Computed values

At the r2SCANh level, calcium ferrite-type SrIn2O4 shows a computed Eg (direct) of 3.50 eV. In experiments on SrIn2O4 (Pnma), the band gap is 3.6 eV (tunnel structure).

According to PBE0, α-quartz GeO2 [No. 152] has a computed Eg (direct) of 6.32 eV. As measured, it has a band gap of 6.6 eV (hexagonal, quartz type).

At the r2SCAN+D3 level, fergusonite LaNbO4 shows a computed Eg (direct) of 4.39 eV. In the lab, it shows a band gap of 4.35 eV (monoclinic fergusonite, powder, UV-vis diffuse reflectance).

According to DFT-PBE, CsIO3 [R3m] has a computed Eg (direct) of 3.18 eV. In the lab, CsIO3 (R3m) shows a band gap of 4.2 eV (powder).

According to B3LYP, cubic CoO [No. 225] has a computed Eg (direct) of 4.09 eV.

At the G0W0 from PBE level, Ba2 In1 Se5 Sm1 [No. 36] (geometry: r2SCAN-rVV10) (remark: 4f levels left out) shows a computed Eg (direct) of 2.17 eV.

At the HSE06+D3 level, Ba1 O6 Sr1 Ti2 [No. 225] shows a computed Eg (direct) of 3.37 eV. When Ba1 O6 Sr1 Ti2 (alloy, Pm-3m) is measured, the smallest direct gap is 3.96 eV (film, optical transmittance).

At the HSE06, corrected for spin-orbit coupling level, I6 Rb2 Te1 [No. 225] shows a computed Eg (direct) of 1.98 eV.

According to hybrid DFT (HSE06), demicheleite-(I) (BiSI) [Pnma] has a computed Eg (direct) of 2.66 eV. As measured, BiSI (Pnma) has a smallest direct gap of 1.63 eV (room-temperature photoluminescence peak).

According to HLE17, O21 Se6 Sr4 V2 [No. 43] (using the r²SCAN-relaxed structure) has a computed Eg (direct) of 2.80 eV. When O21 Se6 Sr4 V2 (Fdd2) is measured, the band gap is 2.66 eV (powder, UV-vis diffuse reflectance).

According to HSEsol, inverse spinel MgFe2O4 [No. 74] has a computed Eg (direct) of 3.03 eV.

At the r2SCAN0 level, α-Bi2O3 [P21/c] shows a computed Eg (direct) of 4.71 eV. When Bi2O3 (β, tetragonal, P-421c) is measured, the band gap is 2.58 eV.